First-principles data

Calculations on Rh3Zn (space group Pmmm) with HSE06 yield a computed band gap of 0.0 eV.

Calculations on CsScSeTe (space group R3m) with r²SCAN yield an electron effective mass of 0.58 m_0.

Calculations on ZrGeO4 (space group I41/amd) with r²SCAN yield an incompressibility of 212 GPa. Experiment gives ZrGeO4 (I41/a) a bulk modulus of 238 GPa (high-pressure angle-dispersive powder X-ray diffraction).

With r²SCAN, we obtain for 4H-Cu (space group P63/mmc) (remark: doubtful) an average electron speed at the Fermi level of 10.31 10⁵ m/s.